We ran PET-OMat-S (machine-learned potential) on MgNi2In (space group P63/mmc) and found that its mean atomic volume is 15.4 Å3/atom.
In experiments on InLiSn (F-43m), the volume is 24.80 Å³/atom (diffraction). When InLiSn (space group F-43m) is calculated with OFR2, the mean atomic volume is 22.2 Å3/atom.
We ran vdW-DF-cx on V3S2 (space group I4/mmm) and found that its mean atomic volume is 14.2 Å3/atom.
When MoPdNi2Ge2 (space group P4mm) (-1.5% uniaxial strain along [001]) is calculated with SevenNet-l3i5 (machine-learned potential), the mean atomic volume is 13.7 Å3/atom.